Computed values

1. Y$_2$ZnTiO$_6$ (R3, no. 146): HSE06 computed least direct gap 5.27 eV, computed band gap with spin-orbit coupling 5.13 eV
2. LiCrW$_2$O$_8$ (C2/c, no. 15): r2SCAN+U computed least direct gap 2.75 eV, computed band gap with spin-orbit coupling 2.63 eV
3. Ba$_2$Cu$_2$Cd$_2$S$_5$ (C2/m, no. 12): HSE06 computed least direct gap 2.19 eV, computed band gap with spin-orbit coupling 2.18 eV [experiment: band gap = 2.21 eV (UV-vis diffuse reflectance)]
4. Au$_2$F$_5$ (C2/c, no. 15): HSE06 computed least direct gap 0.83 eV
5. Rb$_3$ZnCl$_5$ (I4/mcm, no. 140): r2SCAN+rVV10 computed least direct gap 4.99 eV
6. Gd$_6$IrO$_{12}$ (R$\bar{3}$, no. 148): HSE06 computed least direct gap 2.12 eV
7. Na$_4$ZnO$_3$ (Cc, no. 9): r2SCAN computed least direct gap 1.77 eV
8. Fr$_3$KSe$_2$ (P$\bar{4}$m2, no. 115): r2SCAN+rVV10 computed least direct gap 1.64 eV, computed band gap with spin-orbit coupling 1.48 eV, computed least direct gap with spin-orbit coupling 1.61 eV
9. MnZn4Po5 (I-4): r2SCAN+rVV10 computed least direct gap 0.52 eV, computed band gap with spin-orbit coupling 0.00 eV
10. BaPr2MnS5 (I4/mcm): HSE06 (remark: 4f levels left out) computed least direct gap 2.11 eV
11. BaMnBiF (P4/nmm, no. 129): HSE06 computed least direct gap 1.42 eV
12. MoP$_4$O$_{12}$ (C2/c, no. 15): HSE06 computed least direct gap 2.23 eV
13. RaSrMgWO$_6$ (F$\bar{4}$3m, no. 216): HSE06 computed least direct gap 4.39 eV, computed band gap with spin-orbit coupling 4.33 eV, computed least direct gap with spin-orbit coupling 4.38 eV
14. Li4RuO5 (C2/c): HSE06 computed least direct gap 2.71 eV
15. AlSiSe$_3$ (P$\bar{3}$1m, no. 162): GW (G₀W₀@r2SCAN) computed least direct gap 3.41 eV, quasiparticle weight at valence top 0.78, quasiparticle weight at conduction bottom 0.80, computed band gap with spin-orbit coupling 2.92 eV, computed least direct gap with spin-orbit coupling 3.30 eV
16. Cs$_2$NaCuF$_6$ (Fm$\bar{3}$m, no. 225): HSE06 computed least direct gap 4.12 eV
17. Au2Cl13 (P-1): HSE06 computed least direct gap 0.21 eV
18. BaCaZnSb$_2$ (Cmc2$_1$, no. 36): HSE06 computed least direct gap 0.77 eV, computed band gap with spin-orbit coupling 0.36 eV, computed least direct gap with spin-orbit coupling 0.70 eV
19. α-LaS2 (P21/c): HSE06 computed least direct gap 1.84 eV, computed band gap with spin-orbit coupling 1.33 eV
20. MgFeVO$_4$ (P4$_1$, no. 76): HSE06 computed least direct gap 2.03 eV
21. MoSe$_2$ (P$\bar{6}$m2, no. 187): HSE06 computed least direct gap 1.84 eV, computed band gap with spin-orbit coupling 1.48 eV [experiment: MoSe2 (2H, P63/mmc): band gap = 1.08 eV (300 K, photocurrent spectroscopy); MoSe2 (P63/mmc): smallest direct gap = 1.55 eV (single crystal, 300 K, A exciton transition energy, exciton binding not added, piezoreflectance)]
22. CuCrTeO$_6$ (P4$_2$nm, no. 102): HSE06 computed least direct gap 0.96 eV
23. Na$_5$Dy$_4$Si$_4$O$_{16}$F (I$\bar{4}$, no. 82): HSE06 (remark: 4f levels left out) computed least direct gap 6.72 eV
24. KNa2RhF6 (P21/c): HSE06 computed least direct gap 4.75 eV, computed band gap with spin-orbit coupling 4.62 eV